DFT results

HSE06@PBE gives BaCaZr2O6 (P4/mmm) a computed band gap of 5.09 eV. GGA-PBE predicts that HfSn3O8 (P-4m2) (on the lattice of HfZr3O8) has a mean NN distance of 2.059 Å and an average nearest-neighbor distance at the 4-coordinate Sn site of 2.064 Å. PET-OMat-S (machine-learned potential) predicts that Ni4Pd (Immm) (remark: without LO-TO splitting) has a highest Γ-point phonon frequency of 256 cm⁻¹. EDIP (force field) predicts that 4H-SiC (P63mc) (+1.2% biaxial strain in the (0001) plane) has an E(ε) − E(0) of 4.659 meV per atom and a direction-averaged in-plane stress σip (positive for tension) of 5.923 GPa. HSE06@PBE predicts that WSSe (P3m1) has a computed band gap of 1.09 eV. Experimentally, WSSe (P3m1) has an optical gap of 1.9 eV (film, 1 layer, 0 K, photoluminescence). r²SCAN predicts that elpasolite Cs2NaLuCl6 (Fm-3m) (remark: doubtful) has a hole effective mass (harmonic mean over directions) of 1.765 m₀. revPBE gives NbW2 (P-3m1) a density of states within about 0.2 eV of the Fermi energy of 0.803 states/eV per atom and a Fermi-surface average of vF of 5.497 10⁵ m/s. LDA predicts that Ru2AsS (Pmm2) has a density of states within about 0.2 eV of the Fermi energy of 0.507 states/eV per atom and a Fermi-surface average of vF of 3.659 10⁵ m/s.